First-principles data

| crystal | symmetry | system | theory | result | observed |
|---|---|---|---|---|---|
| CsCl-type MgTl | - | +0.75% biaxial strain in the (001) plane | PET-MAD-S 1.6 (machine-learned potential) | lowest optical phonon at the zone centre (negative if imaginary) 144.4 cm⁻¹ | - |
| thortveitite (scandium disilicate) | - | +2% biaxial strain in the (001) plane | PET-OMAD-S (machine-learned potential) | volume 11.7 Å³/atom | unstrained Sc2Si2O7 (C2/m): volume 11.47 Å³/atom (diffraction) |
| tellurium monoiodide | - | ultrathin sheet, -0.75% biaxial strain in its plane | PBE+D3 | mean electron mass 0.21 m_e | - |
| VAl3N | Pm-3m | - | SevenNet-l3i5 (machine-learned potential) | bulk modulus 94 GPa | - |
| Co₃InSi₆ | R3̄m | - | GGA-PBE | largest spin moment on one atom 0.000 μB | - |
| Pb₂NCl | R3̄m | - | DFT-LDA | volume 21.5 Å³/atom | - |
| MgZnO₂ | P4̄m2 | +1.5% biaxial strain in the (001) plane | optB88-vdW | energy relative to the unstrained cell 1.741 meV/atom; mean in-plane stress, positive in tension 1.293 GPa | - |
| NbSSe | P3̄m1 | - | GGA-PBE | density of states within about 0.2 eV of the Fermi level 0.898 states/eV per atom | - |